DFT results

titania-II, +1.5% (100) biaxial strain; GFN1-xTB (tight binding); calculated lowest direct bandgap 2.001 eV; vs expt.: unstrained TiO2 (anatase, I41/amd): smallest direct gap = 3.98 eV (experiment quoted from earlier work)
SrCd3F8 (Pm-3m), at 8 GPa; HSE06@PBE; calculated lowest direct bandgap 5.903 eV
Mg2InGaAl2O8 (Pm); PBE0@PBE; calculated lowest direct bandgap 5.033 eV
Be1 Ge1 S3 (R3m), -2.4% (0001) biaxial strain; r2SCAN+rVV10; calculated lowest direct bandgap 1.397 eV
Al3 As3 In2 P2 (Imm2), at the lattice parameters of Ga2Al3P2As3; revPBE+D3(BJ); calculated lowest direct bandgap 1.395 eV
Si5Ge4Sn (R3m); LAK; calculated lowest direct bandgap 0.278 eV
beta-TaNO, +1.6% (010) biaxial strain; DFT (LDA); calculated lowest direct bandgap 2.163 eV; vs expt.: unstrained TaNO (P21/c): smallest direct gap = 2.67 eV (powder, optical)
cubic lead hafnium oxide (Pm-3m), under 2 GPa; HSE06@PBE; calculated lowest direct bandgap 3.520 eV; vs expt.: PbHfO3 (perovskite, Pbam) at ambient pressure: band gap = 3.4 eV (optical measurement)
rock-salt NaF (Fm-3m), +1% biaxial strain in the (001) plane; HSE06@PBE; calculated lowest direct bandgap 8.631 eV; vs expt.: unstrained NaF (Fm-3m): band gap = 11.5 eV
Cd1 O2 Zn1 (P3m1), -2% uniaxial strain parallel to [0001]; DFT-HSE06; calculated lowest direct bandgap 1.264 eV
Ge5 Si3 Sn2 (I-4m2); DFT-HSE06; calculated lowest direct bandgap 0.735 eV
C4 Si3 Sn1 (P-43m); GW (G0W0 from PBE); calculated lowest direct bandgap 2.500 eV
Ge1 O7 Sn1 Y2 (Cm), -0.75% (010) biaxial strain; DFT-PBE; calculated lowest direct bandgap 3.418 eV
Hf1 S4 Sn1, isolated sheet; DFT-HSE06; calculated lowest direct bandgap 1.946 eV
O9 Pb3 Ti2 Zr1 (Cmmm), under 5 GPa; DFT-HSE06; calculated lowest direct bandgap 3.295 eV
Cd2 Hg1 S3 (P63mc); HSE06@PBE; calculated lowest direct bandgap 1.239 eV
B1 Rb1 Se3 (P21/c), +0.8% (100) biaxial strain; DFT-PBE; calculated lowest direct bandgap 1.679 eV
LaLuAl2O6 (R32); DFT-PBE; calculated lowest direct bandgap 4.879 eV
SbInSe2Te (R3m); HSE06@PBE (remark: doubtful: the step to a band edge, which was taken from another method's bands, may not hold here); calculated lowest direct bandgap 0.391 eV
S1 Se5 Sn3, isolated sheet; HSE03; calculated lowest direct bandgap 1.341 eV
InPO4 (indium(III) phosphate) (Pnma), +1.2% uniaxial strain parallel to [010]; PBE0@PBE; calculated lowest direct bandgap 5.731 eV
Ge1 O4 Si1 (Cmmm), -3% (001) biaxial strain; DFT-PBEsol; calculated lowest direct bandgap 3.491 eV
Ag2 Bi1 I1 Pb1 (P3m1); HSE06@PBE; calculated lowest direct bandgap 0.863 eV
wurtzite cadmium(II) selenide (P63mc), +0.5% uniaxial strain parallel to [0001]; GLLB-SC; calculated lowest direct bandgap 1.348 eV; vs expt.: unstrained CdSe (α, P63mc): band gap = 1.74 eV (298 K)
F1 H2 La1 (P6/mmm), uniaxially strained by -3% along [11-20], zero transverse strain; HSE06@PBE; calculated lowest direct bandgap 3.209 eV
Br1 Hg2 I1 (I4mm), at the lattice parameters of Hg2ClI; rev-vdW-DF2; calculated lowest direct bandgap 1.912 eV
ZrSiO4 (Pmma); SCAN; calculated lowest direct bandgap 4.630 eV
Au1 Cl4 Sc1 (C2/m); DFT-HSE06; calculated lowest direct bandgap 2.404 eV
Br2 Na1 O8 Rb1 (R3m); PBEsol+D3(BJ); calculated lowest direct bandgap 2.308 eV
Hf1 S2 Se2 Sn1, isolated sheet, uniaxial strain of -1% in the sheet plane, transverse to the shortest primitive vector; DFT-r2SCAN; calculated lowest direct bandgap 0.822 eV
rock-salt KCl (Fm-3m); HSEsol; calculated lowest direct bandgap 6.483 eV; vs expt.: band gap = 8.5 eV (NaCl structure, approximate value)
B1 lithium chloride; DFT-PBE; calculated lowest direct bandgap 6.262 eV; vs expt.: band gap = 9.4 eV